DFT results

Calculations on beta-HGaO2 (under biaxial strain of +2% in the (001) plane) with PET-OMat-S (machine-learned potential) yield a volume of 8.5 Å³/atom. Experiment gives unstrained HGaO2 (Pnma) a volume of 8.21 Å³/atom (303 K, diffraction).
Calculations on Co2 O5 Si1 (Cmc21) with PBE+U yield a volume of 11.4 Å³/atom.
With optB88-vdW, we obtain for La1 Sc1 (P4/mmm) a lowest optical phonon at the zone centre (negative if imaginary) of 147.6 cm⁻¹.
Calculations on B1 O4 V1 (I-4) (uniaxial strain ∥ [110]: +1.6%, transverse dimensions constant) with r2SCAN yield a hole mass (harmonic mean over directions) of 2.174 m_e.
With HSE03, we obtain for tetragonal BaO2 (I4/mmm) a theoretical smallest direct gap of 3.606 eV.
Calculations on wurtzite CdS (P63mc) with LDA yield a theoretical band gap of 0.92 eV. In experiments on it, the band gap is 2.42 eV (wurtzite, at Γ).
With PBEsol, we obtain for monoclinic YNbO4 (uniaxial strain ∥ [001]: +2.25%, transverse dimensions constant) a static dielectric constant of 21.9.
With PBEsol, we obtain for O2 Si1 (Pccn) (under biaxial strain of +0.8% in the (100) plane) an energy relative to the unstrained cell of 1.017 meV/atom and a mean in-plane stress, positive in tension of 1.544 GPa.